DFT results

| Formula | Symmetry | Case | Functional | Remark | Result | experiment |
|---|---|---|---|---|---|---|
| Nb2AlC MAX phase | P63/mmc | Mg substituting for Al, 12.5% Mg | r²SCAN | - | D(E) averaged from about 0.4 eV below to about 0.4 eV above E_F 0.355 states/eV per atom | - |
| BaSi2 | P6/mmm | Au_Si defect, 12.5% Au doping | r²SCAN | - | D(E) averaged from about 0.4 eV below to about 0.4 eV above E_F 0.389 states/eV per atom | - |
| RhNi2Al3 | P4/mmm | Ag_Ni defect, site fraction 1/8 | optB88-vdW | - | D(E) averaged from about 0.4 eV below to about 0.4 eV above E_F 0.385 states/eV per atom | - |
| W2Si | I4/mcm | neutral Vac_Si defect, cell size N_atoms = 24 | PBEsol | - | D(E) averaged from about 0.4 eV below to about 0.4 eV above E_F 0.632 states/eV per atom | - |
| Ba2Zn3In2 | C2/m | neutral Vac_Zn defect (6-fold site), cell size N_atoms = 28 | PBEsol | - | D(E) averaged from about 0.4 eV below to about 0.4 eV above E_F 0.749 states/eV per atom | - |
| rock-salt YSe | Fm-3m | - | PBEsol | - | D(E) averaged from about 0.4 eV below to about 0.4 eV above E_F 0.449 states/eV per atom | - |
| CuGe | P63/mmc | neutral Cu vacancy, 32-atom cell | LDA | - | D(E) averaged from about 0.4 eV below to about 0.4 eV above E_F 0.328 states/eV per atom | - |
| 2H-NbSe2 | - | As_Se defect, site fraction 1/16 | r2SCAN+D3(BJ) | doubtful: the cells may differ in a second way, such as a distortion that only some of them made, so their differences needn't come from the stated change | D(E) averaged from about 0.4 eV below to about 0.4 eV above E_F 0.661 states/eV per atom | - |
| rock salt InN | Fm-3m | - | PBEsol | - | D(E) averaged from about 0.4 eV below to about 0.4 eV above E_F 0.179 states/eV per atom | - |
| IrWO5 | Amm2 | neutral Vac_O defect (next to 1 Ir and 1 W), cell size N_atoms = 28 | PBEsol | - | D(E) averaged from about 0.4 eV below to about 0.4 eV above E_F 0.308 states/eV per atom | - |
| U3Si | I4/mcm | Ge substituting for Si, 25% Ge | HSE06 | - | D(E) averaged from about 0.4 eV below to about 0.4 eV above E_F 1.101 states/eV per atom | - |
| Ag4CuIn | P3m1 | - | optB88-vdW | - | D(E) averaged from about 0.4 eV below to about 0.4 eV above E_F 0.280 states/eV per atom | - |
| Mg2LaPt | Cmcm | - | r²SCAN | - | D(E) averaged from about 0.4 eV below to about 0.4 eV above E_F 0.534 states/eV per atom | - |
| SrRh2B2 | Fddd | - | r2SCAN+SOC | - | D(E) averaged from about 0.4 eV below to about 0.4 eV above E_F 0.223 states/eV per atom | - |
| MnIrCoAl | F-43m | neutral Ir vacancy, 32-atom cell | PBEsol | - | D(E) averaged from about 0.4 eV below to about 0.4 eV above E_F 0.698 states/eV per atom; spin polarization P close to the Fermi level 65.19 %; total spin magnetic moment of the cell 29.25 μB; largest single-site spin moment (m_max) 3.018 μB | - |
| Ni2B | I4/mcm | - | AM05 | - | D(E) averaged from about 0.4 eV below to about 0.4 eV above E_F 0.651 states/eV per atom | - |
| VSnS2Se2 | Pm | - | LDA | - | D(E) averaged from about 0.4 eV below to about 0.4 eV above E_F 0.598 states/eV per atom; spin polarization P close to the Fermi level 37.67 %; largest single-site spin moment (m_max) 0.783 μB | - |
| Zn2Al3 | P-3m1 | - | PBEsol | - | D(E) averaged from about 0.4 eV below to about 0.4 eV above E_F 0.362 states/eV per atom | - |
| Fe2AlB2 | P4/mbm | - | PBEsol | - | D(E) averaged from about 0.4 eV below to about 0.4 eV above E_F 0.456 states/eV per atom; spin polarization P close to the Fermi level -20.98 %; largest single-site spin moment (m_max) 1.265 μB | Fe2AlB2 (Cmmm): ordered moment = 1.3 μB (for Fe, at 8 K, by neutron diffraction, on a powder) |
| EuAl2Ge2 | P-3m1 | - | r²SCAN | - | D(E) averaged from about 0.4 eV below to about 0.4 eV above E_F 1.216 states/eV per atom; spin polarization P close to the Fermi level 92.40 %; largest single-site spin moment (m_max) 6.474 μB | - |
| Ti4AuZn | P4/mmm | W_Ti defect (next to 8 Ti and 4 Zn), site fraction 1/16 | N12 | - | D(E) averaged from about 0.4 eV below to about 0.4 eV above E_F 0.937 states/eV per atom | - |
| ScNi4As2 | P4_2/mnm | Y_Sc defect, site fraction 1/4 | LDA | - | D(E) averaged from about 0.4 eV below to about 0.4 eV above E_F 0.738 states/eV per atom | - |
| Al4Se3S2 | C2/m | - | AM05 | - | D(E) averaged from about 0.4 eV below to about 0.4 eV above E_F 0.223 states/eV per atom | - |
| La3Te4 | I-43d | Se substituting for Te, 1 in 16 | AM05 | - | D(E) averaged from about 0.4 eV below to about 0.4 eV above E_F 0.771 states/eV per atom | - |
| ordered Hf1.5Zr0.5Co | Pmc2_1 | Au_Co defect (next to 5 Hf and 2 Zr), site fraction 1/8 | optB88-vdW | - | D(E) averaged from about 0.4 eV below to about 0.4 eV above E_F 0.774 states/eV per atom | - |
| V2NAs | P6_3/mmc | - | r²SCAN | - | D(E) averaged from about 0.4 eV below to about 0.4 eV above E_F 0.768 states/eV per atom | - |
| VPd6In | P4/mmm | Mo_V defect, site fraction 1/4 | r²SCAN | - | D(E) averaged from about 0.4 eV below to about 0.4 eV above E_F 0.592 states/eV per atom; spin polarization P close to the Fermi level 28.71 %; total spin magnetic moment of the cell 4.252 μB; largest single-site spin moment (m_max) 1.726 μB | - |
| Mn2Ni9Sb | P4/mmm | - | r²SCAN | - | D(E) averaged from about 0.4 eV below to about 0.4 eV above E_F 0.587 states/eV per atom; spin polarization P close to the Fermi level -28.28 %; largest single-site spin moment (m_max) 3.652 μB | - |
| GdLa3O | Cmmm | Y_Gd defect, site fraction 1/6 | r²SCAN | - | D(E) averaged from about 0.4 eV below to about 0.4 eV above E_F 0.882 states/eV per atom; spin polarization P close to the Fermi level -0.09 %; total spin magnetic moment of the cell 7.427 μB; largest single-site spin moment (m_max) 8.056 μB | - |
| MgVGaO4 | Imma | neutral Va_O defect (next to 1 Ga, 1 Mg and 2 V), cell size N_atoms = 28 | LDA | - | D(E) averaged from about 0.4 eV below to about 0.4 eV above E_F 0.404 states/eV per atom; spin polarization P close to the Fermi level 80.86 %; total spin magnetic moment of the cell 7.865 μB; largest single-site spin moment (m_max) 1.800 μB | - |
| Zr3Ti3CoSe2 | P-62m | - | PBEsol | - | D(E) averaged from about 0.4 eV below to about 0.4 eV above E_F 0.828 states/eV per atom; G_VRH 80.06 GPa; E_Hill 202.9 GPa; C11 235.8 GPa; C12 88.66 GPa; C13 106.1 GPa | - |
| HfCo2B2 | I4/mmm | - | WC | - | D(E) averaged from about 0.4 eV below to about 0.4 eV above E_F 0.451 states/eV per atom | - |